Simulation summary

Experimentally, AgC2N3 (Pnma) has a = 16.133, b = 3.612, c = 5.983 Å (diffraction, on the paper's own axes). At the r²SCAN level, AgC$_{2}$N$_{3}$ [Pnma] (+1% biaxial strain in the (001) plane) shows an a-axis length of 16.20 angstrom, a b of 3.576 angstrom, a cell parameter along the c axis of 6.139 angstrom, a ρ$_{calc}$ of 3.248 g/cm3, a mean NN distance of 1.338 angstrom and a distance from carbon to the closest atom in its first coordination shell of 1.167 angstrom. At the HSE level, TaPO$_{5}$ [P4/nmm] shows a calculated lowest direct band-gap energy E$_{dir}$ of 5.930 eV. At the HSE level, Pt$_{2}$CuAl [P4/mbm] (on the lattice of Pt2PdAl) shows a calculated band gap E$_{g}$ of 0.00 eV. At the N12 level, Mg$_{2}$Si [Fm$\bar{3}$m] (-1% biaxial strain in the (111) plane) shows a lowest ω$_{opt}$(Γ) (< 0 if imaginary) of 281.2 cm⁻¹. At the LDA level, Sc$_{2}$RhSn [P4/mmm] (remark: doubtful: it includes the strain energy of another functional's geometry) shows a ΔH$_{f}$ of -0.83 eV per atom. At the r²SCAN level, K$_{2}$PtS$_{2}$ [Immm] (+1% biaxial strain in the (010) plane) shows a calculated band gap E$_{g}$ of 1.47 eV. At the PET-OMAD-S (machine-learned potential) level, W$_{2}$IrPt [P4/mmm] shows a ΔH$_{f}$ of -0.25 eV per atom. According to LDA, HgZn$_{4}$Se$_{3}$Te$_{2}$ [Imm2] has a ΔH$_{f}$ of -0.47 eV per atom.